| Crystal | Symmetry | Method | Remark | Result | measured |
|---|---|---|---|---|---|
| PbCe4S8 | C2/m | r²SCAN+rVV10 | - | density of states at the Fermi energy including spin-orbit interaction 1.58 per eV per atom | - |
| SmN | Fm-3m | DFT-r2SCAN | 4f levels left out | band-gap shift per unit pressure -12.9 meV/GPa; theoretical change in band gap per unit volumetric strain 2.03 eV; theoretical volume deformation potential of the minimum direct band gap 3.14 eV; hydrostatic bulk modulus 158 GPa | - |
| SrCu2GaF8 | P-1 | r²SCAN+U | - | site-resolved magnetic moment (Cu) 0.42 μB | - |
| CaAu2Al | R-3m | DFT-r2SCAN | - | gold 5d occupation number per atom 9.7; centroid of the occupied Au 5d PDOS (E_F = 0) -5.10 eV; aluminum 3p occupation number per atom 2.8; centroid of the occupied Al 3p PDOS (E_F = 0) -3.20 eV | - |
| NaLi3SiO4 | I41/a | DFT-r2SCAN | - | average volume per atom 10.1 Å3/atom | volume = 10.20 Å³/atom (293 K, diffraction) |
| CsMgRhF6 | Imma | r²SCAN shifted to the HSE06 gap | - | RI (long-wavelength limit) 1.58; electronic dielectric constant 2.48; refractive index at 589 nm 1.60; Δn(λ → ∞) 0.066; birefringence at 589 nm 0.090; Abbe number (ν_d) 33 | - |
| NiRhNbO6 | P42nm | DFT-HSE06 | - | theoretical band gap 1.15 eV | - |
| La6MgGe2S14 | P3 | DFT-r2SCAN | - | lanthanum 5d occupation number per atom 1.7; lanthanum 4f occupation number per atom 0.2; normalized first moment of the occupied La 4f projected density of states about the VBM -1.38 eV; germanium 4s occupation number per atom 1.2; normalized first moment of the occupied Ge 4s projected density of states about the VBM -9.97 eV; germanium 4p occupation number per atom 2.2 | - |
| Ni2Pt6Al | C2/m | DFT-r2SCAN | - | site-resolved magnetic moment (Ni) 0.99 μB | - |
| HfAuZn | P63/mmc | DFT-r2SCAN | - | Bader partial charge averaged over Hf sites 1.76 e; Bader partial charge averaged over Au sites -1.70 e; Bader partial charge averaged over Zn sites -0.07 e | - |
| ZrGe | Cmcm | DFT-r2SCAN | - | interband ε_2 averaged over 800–2500 nm 34 | - |
| Re4Si7 | Cm | DFT-r2SCAN | - | Re 5d partial density of states at the Fermi level per eV per Re atom 0.034; Si 3p partial density of states at the Fermi level per eV per Si atom 0.005 | - |
| K3NaZn2Sn2 | Pm | DFT-r2SCAN | - | ΔE_hull 21 meV atom⁻¹; E_coh per atom 1.86 eV per atom; mass density 3.17 g/cc; heat of formation with spin-orbit effects included -0.228 eV per atom | - |
| Ni3AgSi6 | R-3m | DFT-r2SCAN | - | mean Ni Bader volume 13.3 Å^3; mean Ag Bader volume 19.1 Å^3; mean Si Bader volume 13.2 Å^3 | - |
| ZrO(SO4) | Pnma | DFT-r2SCAN | - | hydrostatic bulk modulus 107 GPa | - |
| ZnSn2As3 | Cc | r²SCAN+rVV10 | elastically unstable | 44 component of the elastic stiffness tensor in Voigt notation -24.0 GPa; 55 component of the elastic stiffness tensor in Voigt notation 13.3 GPa; 66 component of the elastic stiffness tensor in Voigt notation 17.8 GPa; 15 component of the elastic stiffness tensor in Voigt notation -8.7 GPa; 25 component of the elastic stiffness tensor in Voigt notation -9.7 GPa; 35 component of the elastic stiffness tensor in Voigt notation -4.9 GPa | - |